Task: estimate the HSE result for Se substituting for Te in K2HgTe2 (Ibam) (1 in 12).
Answer: ΔE_sub -0.1 eV

Q: What does PET-OMat-S (machine-learned potential) give for In replacing Al (next to 3 Al, 1 Hf and 12 Mn) in Al3Mn8Hf (P3m1, trigonal) (1 of 9 replaced)?
A: The ΔE_sub is 1.2 eV.

Q: What does HSE give for the (100) surface of KAuTe2 (P4/mbm) (4.0 Å film)?
A: The electron affinity (EA) is 3.8 eV.

Task: estimate the evGW0@r2SCAN result for C replacing Ge in wurtzite-stannite ZnCu2GeS4 (Pmn21, orthorhombic) (1 of 4 replaced).
Answer: computed widest DOS gap near the Fermi level E_F 1.489 eV and computed HOMO-LUMO energy gap ΔE_HL 1.489 eV
When undoped ZnCu2GeS4 (orthorhombic, Pmn21) is measured, the band gap is 2.1 eV.

Q: What does r²SCAN give for Nb replacing Sn in SnGa2MgN4 (I-42m, tetragonal) (1 of 4 replaced) (remark: doubtful)?
A: The net spin magnetization integrated over the cell is 0.187 μ_B and the highest spin moment of any atom is 0.129 μ_B.

Task: estimate the r²SCAN result for a neutral Y vacancy in SnRh2Y (P63/mmc, hexagonal) (32-site supercell).
Answer: average outward breathing displacement of the defect's nearest neighbours -0.050 Å and maximum host-atom displacement Δr_max 0.196 Å

Task: estimate the N12-SX result for the (100) surface of NiCdF4 (Cmmm, orthorhombic) (10.4 Å thin film).
Answer: computed bandgap 4.2 eV

Task: estimate the MACE-MPA-0 (machine-learned potential) result for CGe3 (Pmmn, orthorhombic) (remark: doubtful: it relaxed to a cell whose proportions differ from the given one's by over 8%).
Answer: formation energy per atom 0.4 eV atom⁻¹

Q: What does HSE12s give for PdAu4Al (Amm2)?
A: The density of states N(E) averaged over approximately E_F ± 0.4 eV is 0.278 states/eV per atom.

Task: estimate the GGA-PBEsol result for Ir replacing Co in B2 GaCo (1 of 16 replaced).
Answer: a 2.854 Å, mean distance between the dopant and its 8 nearest neighbours 2.534 Å and change in average atomic volume 1.545 %

Task: estimate the MS1 result for Mg6CaSr (P4/mmm, tetragonal).
Answer: density of states N(E) averaged over approximately E_F ± 0.4 eV 0.539 states/eV per atom

Task: estimate the HSE result for OsFe2ZrB2 (Cmmm, orthorhombic).
Answer: computed bandgap 0.0 eV

Q: What does GGA-PBEsol give for Cu5Rh (R32, rhombohedral)?
A: The density of states N(E) averaged over approximately E_F ± 0.2 eV is 0.465 states/eV per atom, the shear modulus (VRH average) is 58.95 GPa, the Young's modulus (Voigt–Reuss–Hill average) is 159.8 GPa, the single-crystal elastic constant C11 is 278.8 GPa, the single-crystal elastic constant C12 is 163.0 GPa and the single-crystal elastic constant C13 is 117.3 GPa.

Q: What does optPBE-vdW give for UNCl (P4/nmm)?
A: The highest spin moment of any atom is 1.959 μ_B.

Q: What does r2SCAN+SOC give for a neutral Ti-on-As antisite defect in AuTi6As2 (P31m, trigonal) (relative to the pure elements, supercell of 27 atoms) (remark: doubtful: it includes the strain energy of another functional's geometry)?
A: The E_form is 3.9 eV.

Q: What does GGA-PBEsol give for Hg2ZnCdS4 (Cm)?
A: The a is 13.49 Å, the b-axis length is 4.041 Å, the c is 7.032 Å, the volumetric mass density is 6.218 g cm⁻³, the average nearest-neighbor distance is 2.428 Å and the lattice angle β of the conventional cell is 99.72 deg.

Task: estimate the GGA-PBEsol result for the (10-10) surface of Ni8Co3Fe (P-31m, trigonal) (11.0 Å thin film).
Answer: work function 4.6 eV

Q: What does r²SCAN give for a neutral Ru-on-Al antisite defect (13-fold site) in Al6Ga2Ru (P31m, trigonal) (27-site supercell)?
A: The density of states N(E) averaged over approximately E_F ± 0.4 eV is 0.328 states/eV per atom.

Q: What does r²SCAN give for the (100) surface of In4PdSr (P21/m, monoclinic) (8.8 Å thin film)?
A: The work function is 3.3 eV.

Q: What does HSE give for Zn3CdO4 (Pmm2, orthorhombic)?
A: The computed widest DOS gap near the Fermi level E_F is 1.831 eV and the computed HOMO-LUMO energy gap ΔE_HL is 1.831 eV.
Experiment gives Zn3CdO4 (alloy, P63mc) a band gap of 2.46 eV (film, near-band-edge luminescence).

Q: What does r2SCAN+D4 give for the (010) surface of AlIn2F6 (C2/m, monoclinic) (3.6 Å thin film)?
A: The specific surface energy is 0.4 J/m^2.

Q: What does r2SCAN+D3(BJ)-ATM give for a neutral Na vacancy in AuNaS2O8 (P21/c, monoclinic) (relative to the pure elements, supercell of 48 atoms)?
A: The E_form is 6.3 eV.

Q: What does LDA give for ZnZr2N (Cmcm, orthorhombic)?
A: The computed bandgap is 0.0 eV.

Task: estimate the GGA-PBEsol result for a slab model of the (001) surface of TiPSe (with a thickness of about 12 Å, orientation given in the ordered crystal's own axes).
Answer: a 3.341 Å, b-axis length 4.817 Å, average nearest-neighbor distance 2.492 Å and vertical distance between the top and bottom atoms 10.97 Å